compound  symmetry  system  functional  remark  result  lab value
AgAu3Pd4V4  C2, no. 5  -0.5% biaxial strain in the (001) plane  DFT (PBEsol)  doubtful  unit cell dimension a 9.079 Å; cell parameter along the b axis 8.200 Å; c-axis length 4.764 Å; ρ_calc 12.63 g/cc; average nearest-neighbor distance ⟨dNN⟩ 2.688 Å; min. V–1NN distance 2.692 Å  -
BiMoN3  Ama2, no. 40  +2% uniaxial strain along [100]  HSE06 hybrid DFT  -  calculated lowest direct band-gap energy E_dir 1.840 eV; energy difference ΔE with respect to the unstrained lattice 3.754 meV atom⁻¹; axial stress under uniaxial loading (tensile positive) 3.938 GPa  -
Ba2CaOP2Sr  Cmme, no. 67  -  DFT (PBEsol)  -  atomic volume 26.2 Å³/atom  -
MgMnO2  P21/m, no. 11  -  mBJ  -  total magnetic moment per atom 0.00 μ_B/atom  -
EuFSbZn  P4/nmm, no. 129  +1.5% shear strain between [001] and [100]  DFT (PBEsol)  -  total magnetic moment per atom 1.73 μ_B/atom  -
Zr4TiN5  C2/m  on the lattice of Zr4TiO5  r2SCAN meta-GGA  -  density of states within about 0.2 eV of the Fermi energy 0.374 states/eV per atom  -
ordered Hf0.5Zr0.5Fe2  P-3m1, no. 164  on the lattice of HfTiFe4  DFT-LDA  -  total magnetic moment per atom 0.85 μ_B/atom  -
Pd3Sc2Y  P4/mmm, no. 123  +0.8% biaxial strain in the (001) plane  DFT (PBEsol)  -  atomic volume 18.7 Å³/atom  -
ordered PbS0.5Te0.5  C2/m, no. 12  -  DFT-LDA  -  structural energy difference relative to the P4/mmm form -60.14 meV atom⁻¹  -
La2SbTe  Fd-3m, no. 227  -  PET-MAD-S 1.6 (machine-learned potential)  -  E_form -1.74 eV/atom  -
AuCa2MgN  P4/mmm, no. 123  -  AM05  -  density of states within about 0.2 eV of the Fermi energy 0.541 states/eV per atom  -
wolframite-type MnMoO4  P2/c  -1.5% biaxial strain in the (001) plane  MS-PBEl  -  atomic volume 11.3 Å³/atom  unstrained MnMoO4 (C2/m): volume 14.23 Å³/atom (diffraction)